TaGeSi (space group P4/nmm, No. 129), in the WGeSi lattice by PBEsol -> 300 K lattice-scattering resistivity in the basal plane 7.718 micro-ohm cm, phonon-limited electrical resistivity ρ_c at 300 K 10.14 micro-ohm cm, electron-phonon interaction constant lambda 0.244, electron mean free path λ (300 K) 15.60 nm; vs experimental value: unstrained TaGeSi (P6222): resistivity 60 μΩ cm (298 K)
C15 ZrMo₂, (001) plane strained biaxially by -2.4% by PBEsol -> 300 K lattice-scattering resistivity in the basal plane 13.23 micro-ohm cm, phonon-limited electrical resistivity ρ_c at 300 K 11.73 micro-ohm cm, electron-phonon interaction constant lambda 0.292, electron mean free path λ (300 K) 9.612 nm
HfTaC₂ (hafnium tantalum carbide) (space group P4/mmm, No. 123), superlattice with a 1 + 1 repeat by PBEsol (remark: doubtful) -> 300 K lattice-scattering resistivity in the basal plane 16.39 micro-ohm cm
TiVB₂ (titanium vanadium boride) (space group P4/mmm, No. 123), in the TiVC₂ lattice by r2SCAN -> 300 K lattice-scattering resistivity in the basal plane 4.901 micro-ohm cm, phonon-limited electrical resistivity ρ_c at 300 K 4.973 micro-ohm cm, electron-phonon interaction constant lambda 0.281, electron mean free path λ (300 K) 17.54 nm
HfNbC₂ (hafnium niobium carbide) (space group I4₁/amd, No. 141), in the HfZrC₂ lattice by PBEsol -> 300 K lattice-scattering resistivity in the basal plane 32.00 micro-ohm cm, phonon-limited electrical resistivity ρ_c at 300 K 50.35 micro-ohm cm, electron-phonon interaction constant lambda 0.727, electron mean free path λ (300 K) 3.772 nm
V3MoAl2N2 (space group P3m1) by PBEsol -> 300 K lattice-scattering resistivity in the basal plane 34.35 micro-ohm cm, phonon-limited electrical resistivity ρ_c at 300 K 107.3 micro-ohm cm, electron-phonon interaction constant lambda 0.542, electron mean free path λ (300 K) 3.219 nm
HfZrC (hafnium zirconium carbide) (space group R3m, No. 160), in the HfTiC lattice by PBEsol -> 300 K lattice-scattering resistivity in the basal plane 13.37 micro-ohm cm, phonon-limited electrical resistivity ρ_c at 300 K 19.19 micro-ohm cm, electron-phonon interaction constant lambda 0.241, electron mean free path λ (300 K) 10.66 nm
HfVWC2 (space group R3m) by PBEsol -> 300 K lattice-scattering resistivity in the basal plane 20.57 micro-ohm cm, phonon-limited electrical resistivity ρ_c at 300 K 19.73 micro-ohm cm, electron-phonon interaction constant lambda 0.341, electron mean free path λ (300 K) 8.089 nm
hcp Re (space group P63/mmc), at 5 GPa by PBEsol -> 300 K lattice-scattering resistivity in the basal plane 13.23 micro-ohm cm, phonon-limited electrical resistivity ρ_c at 300 K 9.309 micro-ohm cm, electron-phonon interaction constant lambda 0.645, electron mean free path λ (300 K) 5.836 nm; vs experimental value: Re (P63/mmc) at ambient pressure: resistivity 17.5 μΩ cm (single crystal, in the basal plane, 275 K), electron–phonon coupling constant 0.46 (by McMillan's formula, McMillan formula from Tc and Debye temperature); Re (hcp, P63/mmc) at ambient pressure: resistivity 17.63 μΩ cm (single crystal, along c, 300 K)
NaCl-type InTe, ε_biax = -3% in the (111) plane, all other strains zero by r2SCAN -> 300 K lattice-scattering resistivity in the basal plane 17.06 micro-ohm cm, phonon-limited electrical resistivity ρ_c at 300 K 16.13 micro-ohm cm, electron-phonon interaction constant lambda 0.615, electron mean free path λ (300 K) 7.393 nm; vs experimental value: unstrained InTe (Fm-3m): electron–phonon coupling constant 0.78 (polycrystal, by McMillan's formula, McMillan equation from Tc and calorimetric Debye temperature)
rock-salt YSe, (001) plane strained biaxially by -1% by PBEsol -> 300 K lattice-scattering resistivity in the basal plane 25.55 micro-ohm cm, phonon-limited electrical resistivity ρ_c at 300 K 30.27 micro-ohm cm, electron-phonon interaction constant lambda 0.743, electron mean free path λ (300 K) 3.967 nm